{"compound": "tantalum chromium silicide Ta2Cr3Si", "space_group": "P63/mmc, No. 194", "method": "r2SCAN+rVV10", "net spin moment [μB per atom]": 0.0}
{"compound": "PbBiO2Br", "space_group": "I4mm, No. 107", "method": "r2SCAN+rVV10", "mass per unit volume [g/cc]": 8.65, "energy above the convex hull of competing phases [meV per atom]": 12, "energy of cohesion [eV atom⁻¹]": 3.91}
{"compound": "CaC4O4", "space_group": "I4/mcm", "method": "r2SCAN", "average volume per atom [Å3/atom]": 11}
{"compound": "CaScO(BO3)", "space_group": "Pnma, No. 62", "method": "an optimally tuned hybrid", "calculated bandgap [eV]": 7.3}
{"compound": "gallium aluminum phosphide Ga3AlP4", "space_group": "I-42m, No. 121", "system": "(1 1 0)-oriented surface", "method": "r2SCAN+rVV10", "γ_surf [J m-2]": 1.1}
{"compound": "calcium copper germanide CaCuGe", "space_group": "P-6m2, No. 187", "method": "r2SCAN, from the Fermi surface", "⟨ωp⟩ [eV]": 5.22}
{"compound": "Cu-Au compound Cu3Au13", "space_group": "Amm2, No. 38", "method": "r2SCAN", "formation energy from the elements [eV atom⁻¹]": 0.0}
{"compound": "AgInTeSe", "space_group": "I212121, No. 24", "system": "temperature: 300", "method": "Boltzmann equation in PBEsol", "average fractional linewidth Γ/ω at T = 300 K from the phonon BTE with PBEsol force constants [%]": 4.86, "ratio of off-diagonal to total phonon thermal conductivity at 300 K in a PBEsol BTE calculation [%]": 6.23}
{"compound": "thorium oxide ThO2", "space_group": "Fm-3m, No. 225", "method": "r2SCAN", "average volume per atom [Å3/atom]": 15, "experiment": "volume = 14.63 Å³/atom (diffraction)"}
{"compound": "Ag2ZrTeO6", "space_group": "R-3, No. 148", "system": "(20-25)-oriented surface", "method": "r2SCAN", "γ_surf [J m-2]": 1.1}
{"compound": "weberite-type La3TaO7", "method": "r2SCANh", "calculated smallest direct band-gap energy Eg,dir [eV]": 4.98, "calculated Eg (with SOC) [eV]": 4.83, "mass per unit volume [g/cc]": 7.17, "energy above the convex hull of competing phases [meV per atom]": -53, "experiment": "band gap = 4.6 eV (orthorhombic weberite)"}
{"compound": "calcium-ferrite-type CaGa2O4", "method": "r2SCAN+rVV10", "formation energy from the elements [eV atom⁻¹]": -2.5}
{"compound": "gadolinium sulfide GdS2", "space_group": "P21/c, No. 14", "method": "r2SCAN+rVV10", "G-modulus [GPa]": 49, "elastic modulus [GPa]": 124}
{"compound": "CsCl-type ZrIr", "method": "r2SCAN", "average volume per atom [Å3/atom]": 18, "experiment": "volume = 18.26 Å³/atom (diffraction)"}
{"compound": "LiCuCO3", "space_group": "Ibca, No. 73", "method": "HSE06", "calculated bandgap [eV]": 4.3}
{"compound": "InSbS3", "space_group": "P21/m, No. 11", "system": "(1 0 0)-oriented surface", "method": "r2SCAN+rVV10", "IP [eV]": 5.7}